Computed values

At the PET-OMat-S (machine-learned potential) level, RbAs in #63 shows an average volume per atom of 36 Å3/atom. As measured, RbAs (P212121) has a volume of 34.27 Å³/atom (diffraction).
According to DFT-PBEsol, strontium carbonate in #160 has an average volume per atom of 13 Å3/atom. Measurements on SrCO3 (Pnma) find a volume of 12.76 Å³/atom (diffraction).
At the DFT-HSE06 level, CdBe3S2Te2 in Pm shows an average volume per atom of 21 Å3/atom.
According to DFT-r2SCAN, ZnTi$_{6}$Sb$_{2}$ in #189 has an average volume per atom of 18 Å3/atom.